Rb2HgF4 (Fd-3m) by DFT (r2SCAN) -> atomic volume 22 A^3/atom
SbBr3 (P6_3) by r2SCAN+D3 -> atomic volume 36 A^3/atom [observed: SbBr3 (P212121): volume = 34.39 Å³/atom (diffraction)]
CaWO4 (I41/amd) by r2SCAN+rVV10 -> atomic volume 15 A^3/atom [observed: CaWO4 (I41/a): volume = 13.03 Å³/atom (diffraction)]
WTc3AlB4 (Imm2) by DFT (r2SCAN) -> atomic volume 10 A^3/atom